HfSnO4 (space group Cmmm, No. 65), biaxial ε∥ = +1.6%, (010) plane; GW (G₀W₀@PBE); calculated bandgap energy: 3.66 eV
BaAg2S2 (space group P-3m1, No. 164); HSE06@PBE; calculated bandgap energy: 2.01 eV
CaZnTi2O6 (space group P4/mmm); DFT (PBE); calculated bandgap energy: 0.97 eV
PtPd2 (space group Cmmm); WC; calculated bandgap energy: 0.00 eV
In2AlGaO6 (space group Cm, No. 8), biaxial ε∥ = -1.6%, (001) plane; HSE06@PBE; calculated bandgap energy: 3.28 eV
beta-GaN, uniaxially strained by +1% along [111]; PBE0@PBE; calculated bandgap energy: 3.58 eV [observed: unstrained GaN (zincblende, F-43m): band gap 3.3 eV (0 K)]
WSTe (space group P63mc); GW (G₀W₀@PBE); calculated bandgap energy: 0.78 eV
La2ZrTiO7 (space group Cmc21, No. 36), uniaxially strained by -2% along [100]; DFT (PBEsol); calculated bandgap energy: 3.26 eV
HfZr3S8 (space group P-42m); DFT (PBE); calculated bandgap energy: 0.94 eV
NaPBr4 (space group Cmcm, No. 63), lattice fixed to that of NaBBr4; PBE+D3(BJ); calculated bandgap energy: 1.50 eV
AgNi5Sn2 (space group Pm, No. 6); DFT (PBE); calculated bandgap energy: 0.00 eV
Li2AgSb (space group Cmcm, No. 63); HSE06@PBE; calculated bandgap energy: 0.58 eV
MgO (space group Fm-3m, No. 225), biaxially strained by +2.4% in the (001) plane, cell otherwise fixed; HSE06@PBE; calculated bandgap energy: 6.00 eV [observed: unstrained MgO (Fm-3m): band gap 7.67 eV (ground-state structure, not zinc-blende)]
Ta3VO10 (space group Pm); r2SCAN+rVV10+SOC; calculated bandgap energy: 1.72 eV
Al3B3N4As2 (space group P3m1, No. 156), P = 3 GPa; r2SCAN+rVV10; calculated bandgap energy: 0.00 eV
RbAlO2 (space group Pna21, No. 33), biaxial ε∥ = -1%, (001) plane; DFT (PBE); calculated bandgap energy: 3.77 eV
BC2N (space group P2221), -1% uniaxial strain along [001]; HSE06@PBE; calculated bandgap energy: 3.28 eV [observed: unstrained BC2N (phase not stated): band gap 2.1 eV (indirect, high-resolution EELS)]
InGaN2 (space group P3m1, No. 156); GW (G₀W₀@PBE); calculated bandgap energy: 0.97 eV [observed: In0.5Ga0.5N (alloy, wurtzite, P63mc): band gap 1.75 eV (film, 295 K, optical absorption)]
HfTiMo2Si8 (space group Pm, No. 6), biaxial ε∥ = +0.8%, (100) plane; r2SCAN meta-GGA; calculated bandgap energy: 0.00 eV
21R-SiC (space group R3m), +6.75% shear strain between [0001] and [1-100]; DFT (PBEsol); calculated bandgap energy: 1.37 eV [observed: unstrained SiC (21R, R3m): band gap 2.86 eV (exciton energy gap, at 4.2 or 6 K)]
Si2GeSn (space group P3m1), at 1 GPa; LDA+SOC; calculated bandgap energy: 0.00 eV
Sn3Ge3N8 (space group R-3m, No. 166), biaxially strained by +2.25% in the (0001) plane, cell otherwise fixed; DFT (PBEsol); calculated bandgap energy: 0.52 eV
Li4TeO5 (space group P-1), -3% biaxial strain in the (010) plane; DFT (PBE); calculated bandgap energy: 2.79 eV
WMoTe4, two-dimensional (2D) nanosheet; HSEsol; calculated bandgap energy: 1.53 eV